Calculated properties

We ran DFT-PBEsol on BaB6 in Pm-3m and found that its longitudinal speed of sound in a polycrystal is 8.660 km/s, its transverse speed of sound in a polycrystal is 5.521 km/s and its elastic Debye temperature is 814.6 K. As measured, it has a Debye temperature of 824 K. We ran N12 on Pb2SnHg2Se5 in I4mm and found that its volume is 26.4 Å³/atom. We ran DFT-PBEsol on LaRuCrSi<sub>2</sub> in I-4m2 and found that its lowest optical phonon at the zone centre (negative if imaginary) is 137.7 cm⁻¹. When ordered RhIn<sub>0.2</sub>Al<sub>0.8</sub> in P4/mmm is calculated with DFT-PBEsol, the density of states within about 0.2 eV of the Fermi level is 0.274 states/eV per atom, the shear modulus (Hill average) is 98.51 GPa, the Young's modulus (Hill average) is 253.9 GPa, the elastic constant C11 is 347.9 GPa, the elastic constant C12 is 112.0 GPa and the elastic constant C13 is 149.0 GPa. We ran SevenNet-l3i5+D3(BJ) (machine-learned potential) on C<sub>4</sub>H<sub>9</sub>AsO<sub>4</sub>S in Pc (remark: doubtful: it relaxed to a cell whose proportions differ from the given one's by over 8%) and found that its volume is 10.9 Å³/atom. When Zn2Cd4Se3Te3 in Cm is calculated with PET-OMat-S (machine-learned potential), the lowest optical phonon at the zone centre (negative if imaginary) is 34.91 cm⁻¹. When RhSeBr in P3m1 is calculated with rev-vdW-DF2, the energy of formation is -0.55 eV/atom. We ran DFT-HSE06 on MnMoO4 in C2/c (remark: not the ground state) and found that its largest spin moment on one atom is 4.319 μB. When Zn<sub>4</sub>O<sub>3</sub>Se in I-42m is calculated with DFT-PBEsol, the shear modulus (Hill average) is 34.46 GPa, the Young's modulus (Hill average) is 94.09 GPa, the elastic constant C11 is 150.1 GPa, the elastic constant C12 is 104.5 GPa and the elastic constant C13 is 104.1 GPa. We ran DFT-r2SCAN on CsLuCl<sub>2</sub>Br<sub>2</sub> in R3m and found that its hole mass (harmonic mean over directions) is 1.880 m_e. When Y<sub>3</sub>Co<sub>3</sub>In in Cmcm is calculated with DFT-r2SCAN (remark: doubtful: two programs disagree under PBEsol), the largest spin moment on one atom is 1.363 μB. When Hf3TiRu2 in Amm2 is calculated with rMS-RPBEl, the density of states within about 0.2 eV of the Fermi level is 0.945 states/eV per atom. We ran DFT-HSE06 on CoPt<sub>3</sub> in P4/nmm (remark: doubtful: it relaxed to a cell whose proportions differ from the given one's by over 8%) and found that its net moment is 0.94 μB/atom. Experiment gives Co0.25Pt0.75 (Pm-3m) a saturation moment per atom of 0.7 μB. When WMo<sub>2</sub>S<sub>2</sub>Se<sub>4</sub> in Cm (biaxially strained by -3.6% in the (001) plane) is calculated with r2SCAN+D3(BJ), the computed band gap is 0.96 eV. When Ru<sub>2</sub>PO<sub>5</sub> in I4<sub>1</sub>/amd is calculated with DFT-r2SCAN, the extinction coefficient at 589 nm is 0.674, the refractive index at 193 nm is 2.395 and the extinction coefficient at 193 nm is 0.796. We ran r2SCAN+D3(BJ) on Cd<sub>2</sub>SeO in P-4m2 and found that its energy of formation is -0.91 eV/atom. We ran LDA+U on LaBi<sub>2</sub>O<sub>4</sub>Cl in P4/mmm (at the lattice parameters of TmBi<sub>2</sub>O<sub>4</sub>Cl) and found that its computed smallest direct gap is 1.597 eV. As measured, unstrained LaBi2O4Cl (P21/c) has a band gap of 2.79 eV (powder, optical absorption edge). We ran DFT-PBEsol on CeCu2Pb2 in I4/mmm, #139 and found that its net moment is 0.19 μB/atom. We ran optB88-vdW on MoWPt4Si6 in Pm (-2% biaxial strain in the (001) plane) and found that its density of states within about 0.4 eV of the Fermi level is 0.222 states/eV per atom. We ran DFT-HSE06 on Gd<sub>3</sub>HfO in P-4m2 and found that its computed band gap is 0.00 eV. When Co<sub>2</sub>Pt<sub>3</sub>Ni<sub>2</sub> in I4mm is calculated with DFT-HSE06 (remark: doubtful: it includes the strain energy of another functional's geometry), the energy of formation is -0.25 eV/atom. When HfZr<sub>2</sub>SSe<sub>5</sub> in P3m1 is calculated with r2SCAN+D3(BJ), the computed smallest direct gap is 1.230 eV. When KBaMo6Se6 in P-6 is calculated with DFT-r2SCAN, the density of states within about 0.4 eV of the Fermi level is 0.270 states/eV per atom. We ran DFT-PBEsol on Ge<sub>6</sub>S<sub>3</sub>Se<sub>2</sub>Te in Cm (biaxially strained by -1.2% in the (001) plane) and found that its volume is 21.2 Å³/atom. We ran DFT-HSE06 on C<sub>10</sub>H<sub>24</sub>N<sub>2</sub>NiO<sub>6</sub> in C2 (external pressure of 3 GPa) and found that its computed band gap is 5.48 eV. When TiPdGe in P-6m2 is calculated with DFT-r2SCAN, the volume is 15.4 Å³/atom. When TiPdGe (P-62m) is measured, the volume is 15.52 Å³/atom (293 K, diffraction). We ran MACE-MPA-0 (machine-learned potential) on Mn2Hg2SeTe3 in P3m1 (remark: without LO-TO splitting) and found that its top optical phonon is 172 cm-1. When NaHgF<sub>3</sub> in R3c is calculated with B3PW91, the volume is 15.5 Å³/atom. When TaNb11 in Immm (-0.5% biaxial strain in the (010) plane) is calculated with DFT-PBEsol, the density of states within about 0.4 eV of the Fermi level is 1.402 states/eV per atom, the energy relative to the unstrained cell is 0.558 meV/atom and the mean in-plane stress, positive in tension is -0.734 GPa. We ran DFT-HSE06 on Mg<sub>2</sub>AlVO<sub>6</sub> in R3 and found that its mean electron mass is 2.19 m_e. We ran DFT (LDA) on MoSeTe in Cm (remark: doubtful) and found that its mean electron mass is 0.56 m_e. We ran DFT-r2SCAN on Zr2SiC in P63/mmc (+1% biaxial strain in the (0001) plane) and found that its density of states within about 0.2 eV of the Fermi level is 0.381 states/eV per atom, its energy relative to the unstrained cell is 2.854 meV/atom and its mean in-plane stress, positive in tension is 2.643 GPa.